First-principles data

rock-salt NaCl (Fm-3m)
functional: r2SCAN meta-GGA
melting point: 1041 K
measured: melting point 1074 K (CRC Handbook value)

B2 CsBr, at 2 GPa
functional: r2SCAN meta-GGA
melting point: 1500 K
measured: CsBr (simple cubic, Pm-3m) at ambient pressure: melting point 636 °C

rock-salt RbBr (Fm-3m)
functional: r2SCAN meta-GGA
melting point: 863.0 K
measured: melting point 681 °C (NaCl type)

rock-salt CaO (Fm-3m)
functional: r2SCAN meta-GGA
melting point: 2960 K
measured: melting point 2927 °C (adopted intermediate of three solar-furnace measurements, uncertainty 50 K)

NaCl-type BaSe
functional: r2SCAN meta-GGA
melting point: 2295 K
measured: melting point 2053 K (phase diagram)

B2 IrAl (Pm-3m)
functional: r2SCAN meta-GGA
melting point: 2618 K
measured: melting point 2393 K (phase-diagram study by thermal analysis)

rock-salt SnTe
functional: DFT (PBEsol)
melting point: 959.5 K
measured: melting point 1080 K (rock salt)

cubic Laves phase SrPd2 (Fd-3m)
functional: r2SCAN meta-GGA
melting point: 1516 K
Poisson's ratio (Voigt–Reuss–Hill average): 0.329
polycrystalline P-wave velocity: 4.106 km s⁻¹
speed of sound (shear waves, polycrystal): 2.071 km s⁻¹
θ_D^el: 253.4 K

B20 RuGe (P213), at 3 GPa
functional: r2SCAN meta-GGA
melting point: 1695 K
measured: RuGe (P213) at ambient pressure: melting point 1778 K (differential thermal analysis)

chalcopyrite AgGaS2
functional: r2SCAN meta-GGA
melting point: 1279 K
measured: melting point 1253 K

rock-salt KCl (Fm-3m)
functional: r2SCAN meta-GGA
melting point: 957.8 K
measured: melting point 1045 K (cubic)

InI (indium iodide) (Cmcm)
functional: r2SCAN meta-GGA
melting point: 472.5 K
measured: melting point 364.4 °C

zinc-blende HgTe
functional: r2SCAN meta-GGA
melting point: 813.8 K
measured: melting point 670 °C, or 943 K (coloradoite)

rock-salt RbCl
functional: r2SCAN meta-GGA
melting point: 894.8 K
measured: melting point 715 °C

rock-salt CsCl (Fm-3m), at 2 GPa
functional: r2SCAN meta-GGA
melting point: 941.6 K
measured: CsCl (β, NaCl type, Fm-3m) at ambient pressure: melting point 919 K

rock-salt NaI, at 1.5 GPa
functional: r2SCAN meta-GGA
melting point: 1187 K
measured: NaI (NaCl type, Fm-3m) at ambient pressure: melting point 933 K